First-principles data

GGA-PBEsol gives monoclinic Ag2CuSn (P2_1/m, #11) (-1.5% (010) biaxial strain) a volume of 17 A^3/atom.
GGA-PBE predicts that orthorhombic HfSn2SiO8 (Cmmm, #65) (+1.5% (001) biaxial strain) has a volume of 12 A^3/atom.
GGA-PBE gives rhombohedral BaGeO3 (R32, #155) (remark: doubtful) a volume of 15 A^3/atom.
rev-vdW-DF2 predicts that trigonal Hf2ZrS3Se3 (P3m1, #156) has a volume of 23 A^3/atom.
SevenNet-l3i5 (machine-learned potential) gives rhombohedral MgScGaO4 (R3m, #160) (+1.5% (0001) biaxial strain) a volume of 12 A^3/atom.
GGA-PBEsol gives Co3PdFe3 (R3) a volume of 12 A^3/atom.
PBE+D3(BJ) predicts that monoclinic Mo4SeS7 (Cm, #8) has a volume of 18 A^3/atom.
rev-vdW-DF2 gives orthorhombic Pb4C3Ge (Amm2, #38) a volume of 23 A^3/atom.
When VO2 (P42/mnm) is measured, the volume is 9.77 Å³/atom (diffraction). GGA-PBEsol predicts that rutile VO2 (P42/mnm) (spins ferromagnetic) has a volume of 10 A^3/atom.
In experiments on LaCrO3 (R-3c), the volume is 11.79 Å³/atom (diffraction). PET-OMat-S (machine-learned potential) gives LaCrO3 (R-3c) a volume of 12 A^3/atom.
In experiments on Ag (P63/mmc), the volume is 17.81 Å³/atom (diffraction). revPBE+D3(BJ) predicts that 2H-Ag has a volume of 17 A^3/atom.
GGA-PBEsol predicts that monoclinic SnSiN2O (Cc, #9) has a volume of 15 A^3/atom.
In the lab, RbF (Fm-3m) shows a volume of 22.43 Å³/atom (diffraction). r²SCAN predicts that rock-salt RbF (Fm-3m) has a volume of 22 A^3/atom.
revPBE gives rhombohedral InAlSb2 (R3m, #160) a volume of 34 A^3/atom.
GGA-PBEsol predicts that NbWMo2Ge8 (Pmmm) (+1% uniaxial strain along [100]) has a volume of 15 A^3/atom.
PET-OMAD-S (machine-learned potential) gives GeSi5 (Cm) (+1.2% biaxial strain in the (001) plane) a volume of 22 A^3/atom.
r²SCAN predicts that PbSi7 (Pm) has a volume of 22 A^3/atom.
In the lab, Nb (Im-3m) shows a volume of 18.56 Å³/atom (diffraction). AM05 gives cubic Nb (Im-3m, #229) a volume of 18 A^3/atom.
rigid-ion Morse (force field) predicts that orthorhombic Ca5ZnO6 (Amm2, #38) has a volume of 16 A^3/atom.
Measurements on unstrained MgAl2O4 (Fd-3m) find a volume of 9.42 Å³/atom (diffraction). GGA-PBE gives rhombohedral MgAl2O4 (R3m, #160) (-1.5% (0001) biaxial strain) a volume of 9 A^3/atom.
Stillinger-Weber (force field) gives monoclinic CdHgZn3Te5 (Cm, #8) (uniaxially strained by +3% along [001]) a volume of 31 A^3/atom.
Experimentally, RuO2 (P42/mnm) at ambient pressure has a volume of 10.46 Å³/atom (diffraction). LDA predicts that RuO2 (P42/mnm) (at 9 GPa) has a volume of 10 A^3/atom.
Measurements on Zr (Im-3m) find a volume of 23.72 Å³/atom (diffraction). LDA predicts that omega-Zr has a volume of 22 A^3/atom.
PBE+U gives Li4NiTeO6 (C2) a volume of 9 A^3/atom.
LDA gives trigonal In2SSe2 (P-3m1, #164) (-2% (0001) biaxial strain) a volume of 23 A^3/atom.
PET-OMat-S (machine-learned potential) predicts that cubic Ni2TiO4 (Fd-3m, #227) has a volume of 11 A^3/atom.
LDA predicts that hexagonal Tl3Mg (P6_3/mmc, #194) (uniaxially strained by -1.5% along [11-20]) has a volume of 25 A^3/atom.
MACE-MPA-0 (machine-learned potential) predicts that tetragonal KLaSn2O6 (I-42m, #121) has a volume of 14 A^3/atom.
When unstrained CrN (Fm-3m) is measured, the volume is 8.92 Å³/atom (diffraction). GGA-PBE predicts that tetragonal CrN (I4/mmm, #139) (-2.4% (001) biaxial strain) has a volume of 9 A^3/atom.
r²SCAN predicts that hexagonal W2MoC3 (P-6m2, #187) (uniaxially strained by +2% along [11-20]) has a volume of 11 A^3/atom.
GGA-PBE predicts that orthorhombic TaNbO5 (Pmn2_1, #31) (+0.8% (001) biaxial strain) has a volume of 14 A^3/atom.
r²SCAN gives cubic Ti2CrPt (Fm-3m, #225) a volume of 14 A^3/atom.